DFT results

crystal	space group	system	functional	remark	result	lab value
Sr2ZnWO6	P21/c	-1.5% uniaxial strain along [010]	PBEsol	-	total energy per atom referenced to zero strain 1.495 meV per atom; tension-positive uniaxial stress -2.438 GPa	-
Ge2S7SeSn2	P3m1	at 4 GPa	PBE+D3(BJ)	doubtful: the gap is so narrow that the bands may be crossed or inverted	computed direct gap Eg,dir 0.802 eV	-
GaO6SbSr2	P4/mmm	on the lattice of Ba2GaSbO6	MACE-MPA-0 (machine-learned potential)	-	K0 93 GPa	-
CGeSi2	P3m1	-1.5% uniaxial strain along [0001]	r2SCAN	-	density of electronic states g(E) within roughly 0.4 eV on either side of the Fermi level 0.122 states/eV per atom; total energy per atom referenced to zero strain 3.052 meV per atom; tension-positive uniaxial stress -4.423 GPa	-
Co3PtSi4	R3	+3.6% shear strain between [0001] and [1-100]	r2SCAN	-	density of electronic states g(E) within roughly 0.2 eV on either side of the Fermi level 0.416 states/eV per atom	-
In2S4Zn	-	nanosheet, +1.2% biaxial strain in its plane	revPBE	doubtful	WF 4.34 eV	-
Ge3O8Si	C2/m	-	PBEsol	-	cell parameter a 8.723 Å; lattice constant b 5.672 Å; c-axis lattice parameter 4.378 Å; mass density 5.734 g/cm^3; mean nearest-neighbour distance 1.827 Å; lattice parameter β (conventional cell) 90.20 °	-
AsMg3P	Pmm2	-1.5% biaxial strain in the (010) plane	PBEsol	-	total energy per atom referenced to zero strain 3.507 meV per atom; mean in-plane stress σ∥ (positive = tensile) -1.671 GPa	-
Pb3Zr2TiO9	Pm	-	MACE-MPA-0 (machine-learned potential)	-	volume 14.7 A^3/atom	-
spinel CdIn2O4	-	-	vdW-DF-cx	-	volume 14.2 A^3/atom	volume = 13.75 Å³/atom (diffraction)
tetragonal O3PbTi	-	-	PBE	doubtful: it relaxed to a cell whose proportions differ from the given one's by over 8%	volume 14.1 A^3/atom	volume = 12.67 Å³/atom (158 K, diffraction)
rutile SnO2	P42/mnm	+1.5% biaxial strain in the (110) plane, other dimensions held	GLLB-SC	-	directionally averaged hole effective mass (harmonic mean) 1.612 m0	-
HfN2Ta	P-6m2	at 8 GPa	rSCAN	-	density of electronic states g(E) within roughly 0.2 eV on either side of the Fermi level 0.306 states/eV per atom; average Fermi velocity 5.099 10⁵ m/s	-
AlCu4Ga3O8	P-3m1	+2.4% biaxial strain in the (0001) plane	PBE	-	computed band-gap energy 0.81 eV	-
BiGe2KO6	I-42m	on the lattice of KBiHf2O6	r2SCAN	doubtful	directionally averaged hole effective mass (harmonic mean) 1.610 m0	-
cubic KNbO3	-	on the lattice of AgNbO3	revPBE	without LO-TO splitting	maximum zone-center phonon frequency (no LO-TO splitting) 476 1/cm	unstrained KNbO3 (cubic, Pm-3m): highest zone-centre phonon = 815 cm⁻¹ (1180 K, LO3 mode, IR reflectance)
AlGa2N3	P3m1	P3m1 order with 33% unlike pairs	HSE06	-	computed direct gap Eg,dir 3.762 eV	AlGa2N3 (alloy, P63mc): band gap = 4.09 eV (film, photoluminescence peak)
Nb2O7Pb2	Fd-3m	-2.4% biaxial strain in the (001) plane	PBEsol	-	CBM effective mass 0.88 m0	-
MgSeSnTe	P-6m2	-	r²SCAN+rVV10	-	volume 35.4 A^3/atom	-
GeSi3	P-4m2	-	GFN1-xTB (tight binding)	without LO-TO splitting	maximum zone-center phonon frequency (no LO-TO splitting) 436 1/cm	Si0.75Ge0.25 (diamond-type random alloy, Fd-3m): highest zone-centre phonon = 502 cm⁻¹ (film, 300 K, Raman scattering)
GeSb2Se4	R-3m	-	r2SCAN	doubtful	density of electronic states g(E) within roughly 0.2 eV on either side of the Fermi level 0.280 states/eV per atom	-
CrO6SnSr2	Fm-3m	-	LDA	-	density of electronic states g(E) within roughly 0.2 eV on either side of the Fermi level 0.426 states/eV per atom; spin polarization ratio near the Fermi energy 100 %; maximum atom-resolved spin moment 1.858 Bohr magnetons	-
antifluorite K2Se	-	+1.5% biaxial strain in the (001) plane	r2SCAN	-	computed band-gap energy 2.48 eV	-
MnPtSc	Amm2	-	PBE	-	net spin moment 0.00 μB/atom	-